{"formula": "SrZn₂As₂", "sg": "#164", "xc": "r2SCAN+rVV10", "V/N [Å^3/atom]": 22.1}
{"formula": "LiScS₂", "sg": "#166", "xc": "HSE06 hybrid DFT", "V/N [Å^3/atom]": 17.8}
{"formula": "LiSnP", "sg": "#129", "xc": "r2SCAN meta-GGA", "V/N [Å^3/atom]": 19.3}
{"formula": "MgCuSn", "sg": "#129", "xc": "DFT (PBEsol)", "V/N [Å^3/atom]": 19.0, "observed": "MgCuSn (F-43m): volume = 20.09 Å³/atom (diffraction)"}
{"formula": "KAcPo₂", "sg": "#164", "xc": "r2SCAN+rVV10", "V/N [Å^3/atom]": 44.0}
{"formula": "Pb9As4S15", "sg": "R3m", "xc": "r2SCAN+rVV10", "V/N [Å^3/atom]": 25.4, "observed": "volume = 25.38 Å³/atom (diffraction)"}
{"formula": "CsHgCl₃", "sg": "#127", "xc": "r2SCAN+rVV10", "V/N [Å^3/atom]": 30.1, "observed": "CsHgCl3 (P21/c): volume = 31.11 Å³/atom (diffraction)"}
{"formula": "La2Rh2In", "sg": "P4/mbm", "xc": "r2SCAN meta-GGA", "V/N [Å^3/atom]": 23.4}
{"formula": "OsBeGe", "sg": "P3212", "xc": "r2SCAN meta-GGA", "V/N [Å^3/atom]": 12.2}
{"formula": "Na₃In(PO₄)₂", "sg": "#14", "xc": "r2SCAN meta-GGA", "V/N [Å^3/atom]": 11.8, "observed": "volume = 11.91 Å³/atom (293 K, diffraction)"}
{"formula": "LaRhAs", "sg": "I41md", "xc": "r2SCAN meta-GGA", "V/N [Å^3/atom]": 22.0, "observed": "volume = 21.84 Å³/atom (diffraction)"}
{"formula": "InSb₂Te", "sg": "#166", "xc": "DFT (PBE)", "V/N [Å^3/atom]": 30.1}